Benchmark for NaBaNdGe3O9 (P212121)

### Volume
| source | value | notes |
|---|---|---|
| r²SCAN | 14.8 Å³/atom | calculated |
| lab | 14.76 Å³/atom | diffraction |